DFT results

DFT (LDA) predicts that a 2D sheet of r-BN [R3m] (2 layers) has a theoretical minimum vertical band gap of 4.420 eV. In experiments on BN (hexagonal (layered), P63/mmc), the smallest direct gap is 6.42 eV (film, 300 K, photocurrent excitation spectroscopy).
HSE06@PBE gives wurtzite AlSb [P6_3mc] a theoretical minimum vertical band gap of 1.581 eV. Experiment gives AlSb (sphalerite, F-43m) a smallest direct gap of 2.38 eV.
DFT-HSE06 predicts that a 2D sheet of tetragonal AgI [P4/nmm] (2 layers) has a theoretical minimum vertical band gap of 2.701 eV. Experimentally, bulk AgI (wurtzite, P63mc) has a band gap of 2.8 eV (300 K).
r2SCAN+D4 gives HgZn4Se4Te(100) surface [Imm2] (8.4 Å film) a theoretical minimum vertical band gap of 1.467 eV.
DFT-PBE gives the (010) surface of AlTaO4 [Pbcn] (16.9 Å film) a theoretical minimum vertical band gap of 3.251 eV.
DFT-r2SCAN predicts that InGa2PAs2 [Imm2] has a theoretical minimum vertical band gap of 0.939 eV.
HSE06+D3(BJ) gives HgZnSeTe [P3m1] a theoretical minimum vertical band gap of 0.608 eV.
r2SCANh gives ZnGeN2(11-20) surface [R3m] (4.8 Å film) a theoretical minimum vertical band gap of 1.613 eV. In experiments on bulk ZnGeN2 (Pna21), the band gap is 3.4 eV (direct).
DFT-HSE06 gives Mg3SSeTe(100) surface [Imm2] (8.5 Å film) a theoretical minimum vertical band gap of 3.049 eV.
DFT-PBE gives ordered Si0.5Ge0.25Sn0.25(11-20) surface [R3m] (6.2 Å film, hydrogen-capped) a theoretical minimum vertical band gap of 1.420 eV.
PBE+D3(BJ) gives Hf3S4Se2 [C2/m] a theoretical minimum vertical band gap of 0.842 eV.
DFT-PBEsol predicts that ordered Ge0.25Si0.75(11-20) surface [P3m1] (3.8 Å film, hydrogen-capped) has a theoretical minimum vertical band gap of 3.087 eV.
r2SCAN+D3(BJ) predicts that a 2D sheet of ordered SnS0.5Se1.5 [P2_1/m] (2 layers) has a theoretical minimum vertical band gap of 1.195 eV.
DFT-PBEsol gives YScO3(11-20) surface [R3c] (5.5 Å film) a theoretical minimum vertical band gap of 3.454 eV.
DFT-HSE06 predicts that CuPt-ordered Ga0.5In0.5As [R3m] has a theoretical minimum vertical band gap of 0.480 eV. Experimentally, Ga0.5In0.5As (alloy, F-43m) has a band gap of 0.81 eV.
non-SCC DFTB+LJ (tight binding) predicts that a sheet of 3R-MoS2 [R3m] (2 layers) has a theoretical minimum vertical band gap of 2.193 eV.
DFT-r2SCAN gives RbLuOS [R3m] a theoretical minimum vertical band gap of 2.572 eV.
PBE+D3(BJ) gives t-Te a theoretical minimum vertical band gap of 0.174 eV. Experimentally, Te (P3121) has a band gap of 0.33 eV (298 K).
HSE06@PBE predicts that ordered InP0.8As0.2(100) surface [Imm2] (4.2 Å film) has a theoretical minimum vertical band gap of 2.370 eV.
HSE06@PBE gives the (001) surface of GeSiO4 [P21] (21.1 Å film) a theoretical minimum vertical band gap of 4.903 eV.
r2SCAN+D3(BJ) gives a 2D sheet of HfZr2Se6 [R-3] (2 layers) a theoretical minimum vertical band gap of 1.474 eV.
HSE06@PBE predicts that a 2D sheet of In2GaSe3 [Cm] (2 layers) has a theoretical minimum vertical band gap of 1.721 eV.
SCAN gives ordered Hf0.5Ti0.5O2(010) surface [P2_1/m] (3.6 Å film) (remark: doubtful: the cells may differ in a second way, such as a distortion that only some of them made, so their differences needn't come from the stated change) a theoretical minimum vertical band gap of 4.329 eV.
DFT-PBEsol predicts that WN2 [P6_3/mmc] has a theoretical minimum vertical band gap of 1.747 eV.
DFT-HSE06 predicts that chalcopyrite-type CuPN2(110) surface (9.3 Å film) has a theoretical minimum vertical band gap of 3.200 eV.
HSE06@PBE gives beta-SiC(110) surface (7.7 Å film, hydrogen-capped) a theoretical minimum vertical band gap of 3.153 eV. Experiment gives bulk SiC (cubic, F-43m) a smallest direct gap of 6.0 eV (300 K).
GLLB-SC predicts that a 2D sheet of ordered W0.5Mo0.5S2 [Cm] (1 layer) has a theoretical minimum vertical band gap of 2.448 eV. As measured, bulk W0.5Mo0.5S2 (alloy, P63/mmc) has a smallest direct gap of 1.85 eV (photoluminescence).
HSEsol gives ordered Sc0.5In0.5N [P3m1] a theoretical minimum vertical band gap of 2.460 eV.
DFT-r2SCAN predicts that hexagonal diamond Si(11-20) surface [P6_3/mmc] (3.8 Å film, hydrogen-capped) has a theoretical minimum vertical band gap of 3.460 eV. Measurements on bulk Si (Fd-3m) find a smallest direct gap of 3.4 eV (298 K, at Γ).
HSE06@PBE gives a 2D sheet of PbSe [Cmcm] (3 layers) a theoretical minimum vertical band gap of 1.431 eV. In experiments on bulk PbSe (rocksalt, Fm-3m), the smallest direct gap is 0.29 eV (300 K).
DFT-HSE06 predicts that CuPt-ordered InP0.5As0.5 has a theoretical minimum vertical band gap of 0.885 eV.
RPBE predicts that CuGaPCl(11-20) surface [R3m] (7.7 Å film) has a theoretical minimum vertical band gap of 1.963 eV.